First-principles data

| formula | symmetry | system | functional | mean atomic volume [Å³ per atom] | measured |
|---|---|---|---|---|---|
| tetragonal ordered Sn₀.₂₅Si₀.₂₅Ge₀.₅ | P-4m2 | -3% strain applied along the [100] axis | rSCAN | 24.4 | - |
| orthorhombic Fe₃CoPdNi₇ | Pmm2 | (001) plane strained biaxially by +1.5% | PET-OMat-S (machine-learned potential) | 11.6 | - |
| trigonal Cd₃SSeTe | P3m1 | - | PBE | 30.6 | - |
| orthorhombic HfP₂S₆ | Fdd2 | (001) plane strained biaxially by +0.5% | PBEsol | 27.3 | - |
| tetragonal Mg₆Zn₂CN | P4/mmm | - | PET-OMat-S (machine-learned potential) | 16.4 | - |
| monoclinic Na₂BaMn₆O₁₄ | C2 | - | PBE+U | 13.4 | - |
| rhombohedral HfAlC₂ | R-3m | - | optB88-vdW | 11.3 | - |
| rhombohedral CoAu | R-3m | - | PBEsol | 14.0 | - |
| monoclinic TaNb₂AsO₁₀ | Pm | -1% strain applied along the [010] axis | r2SCAN | 13.2 | - |
| tetragonal AgNa₂N | P4/mmm | - | PBEsol | 23.3 | - |
| magnesium metagermanate ilmenite | - | at a pressure of 3 GPa | PBEsol | 9.6 | MgGeO3 (R-3) at ambient pressure: volume 9.67 Å³/atom (diffraction) |
| wurtzite magnesium telluride | - | - | PET-OMAD-S+D3(BJ) (machine-learned potential) | 32.0 | volume 33.00 Å³/atom (diffraction) |